Computed values

Formula, Space group, System, Functional, Remark, Result, observed
wolframite-type GaTaO4, -, (010)-plane biaxial strain: +2%, HSE06+BSE, -, binding energy of the lowest direct exciton 0.569 eV; refractive index at 589 nm with excitons 2.277, -
ordered Cd0.4Hg0.2Zn0.4Te, "I-4m2, tetragonal", cell parameters taken from Mg2HgZn2Te5, PBEsol, -, mean distance to the nearest neighbour 2.702 Å; mean distance from the Cd site to its 4 nearest neighbours 2.789 Å, -
ordered In0.5Ga0.5Se0.75S0.25, "Fmm2, orthorhombic", -, r²SCAN, -, lattice constant a 6.266 Å; lattice constant b 11.38 Å; lattice constant c 11.44 Å; density 5.197 g/cm³; mean distance to the nearest neighbour 2.558 Å, -
Ti4HfSiN2, "P-6m2, hexagonal", -, PET-OMat-S (machine-learned potential), -, bulk modulus 151 GPa, -
K2Pd, "P6/mmm, hexagonal", -, AM05, -, calculated band gap 0.00 eV, -
Ag3AsO4, "P-43n, cubic", (001)-plane biaxial strain: -1%, PET-MAD-S 1.6 (machine-learned potential), -, volume 14.4 Å³ per atom, unstrained Ag3AsO4 (P-43n): volume = 14.31 Å³/atom (diffraction)
SnTaMoS6, "P3m1, trigonal", -, LDA, -, density of states within about 0.2 eV of the Fermi level 0.344 states/eV per atom, -
ZrO2, "P3_121, trigonal", cell parameters taken from TiO2, PBEsol, -, hole mass (harmonic mean over directions) 2.737 m_e, -
LiVSe2, "R3m, rhombohedral", (0001)-plane biaxial strain: +0.75%, mBJ, -, calculated band gap 0.47 eV, -
Fe5Al3, Cmmm, -, r²SCAN, doubtful: it relaxed to a cell whose proportions differ from the given one's by over 8%, density of states within about 0.2 eV of the Fermi level 0.682 states/eV per atom; spin polarisation near the Fermi level -43.94 %; largest spin moment on one atom 2.761 μB, -
PdRuSi2, "P4mm, tetragonal", -, HSE06, -, density of states within about 0.2 eV of the Fermi level 0.374 states/eV per atom; mean Fermi velocity 3.085 10⁵ m/s, -
LiNbO3-type TiMnO3, -, (0001)-plane biaxial strain: -2.4%, PBE0, -, calculated band gap 3.66 eV, -
C4H12Cl2PtS2, "P2_1/c, monoclinic", under 0.5 GPa pressure, HSE06+D3, -, longest distance from C to its first shell of neighbours 1.089 Å; change in volume -4.087 %, -
NaHSe, "Cc, monoclinic", -, PBEsol, -, refractive index at 193 nm 2.165; extinction coefficient at 193 nm 1.014; long-wavelength refractive index (mean over directions) 1.735, -
Sr2MgIn3, Cm, -, MACE-MPA-0 (machine-learned potential), -, formation energy -0.41 eV per atom, -
TaWS5, "C2/c, monoclinic", under 3 GPa pressure, mBEEF, -, volume 20.7 Å³ per atom, -
Li2MoF6, "P312, trigonal", (0001)-plane biaxial strain: -0.5%, PBEsol+SOC, -, calculated band gap 0.00 eV, -
ZrTaNbSb, "I4/mmm, tetragonal", -, HSE06, -, calculated band gap 0.00 eV, -
URh2Si2, "I4/mmm, tetragonal", (110)-plane biaxial strain: +1.2%, PBEsol, -, strain normal to the (110) plane -0.518 %, -
KHI2, "R-3m, rhombohedral", -, AFQMC, -, cohesive energy 2.269 eV/atom, -
AgCuHgGeS4, "Ama2, orthorhombic", cell parameters taken from AgCuHgGeSe4, N12, "doubtful: a control may not isolate what it is meant to, or may not be quite as described", density of states within about 0.4 eV of the Fermi level 0.423 states/eV per atom, -
InS, "Fm-3m, cubic", under 1.5 GPa pressure, r²SCAN, -, density of states within about 0.2 eV of the Fermi level 0.459 states/eV per atom; mean Fermi velocity 8.100 10⁵ m/s; enthalpy relative to the I4/mmm structure 127.1 meV/atom, -
Ba2PbS3, "P-3m1, trigonal", -, PBEsol, -, calculated band gap 1.96 eV, -
C18H10F6, "P-1, triclinic", -, LDA, -, calculated band gap 1.48 eV, -
Zn2MoO4, "C2/c, monoclinic", [010] axis strained uniaxially by -1.2%, WC, doubtful, electron effective mass 0.45 electron masses, -
Rb2PbSe2O8, R-3m, -, r²SCAN, -, bulk modulus 43 GPa, -
Pd2Te3, "R-3, rhombohedral", -, r²SCAN, -, volume 24.5 Å³ per atom, -
Cu2TiCl6, R3, -, r2SCAN+D3(BJ), -, formation energy -1.29 eV per atom, -
Ti6Bi2P, "P-62m, hexagonal", -, r²SCAN, -, lattice constant a 7.235 Å; lattice constant c 3.621 Å; density 7.448 g/cm³; mean distance to the nearest neighbour 2.602 Å, -
TaRh, "Pm-3m, cubic", -, PBEsol, doubtful: two programs disagree under PBEsol, reflectance at 589 nm 39.30 %; extinction coefficient at 589 nm 1.955; refractive index at 193 nm 1.258; extinction coefficient at 193 nm 2.782, -
Sb2InSn, "P4/mmm, tetragonal", (001)-plane biaxial strain: -1%, r2SCAN+D3(BJ), "doubtful: the k-mesh, or the interpolation on it, may be too coarse", density of states within about 0.2 eV of the Fermi level 0.468 states/eV per atom; mean Fermi velocity 9.016 10⁵ m/s, -
C2H6Cl5SeTa, "Cmc2_1, orthorhombic", -, ωB97X, -, calculated band gap 8.15 eV, -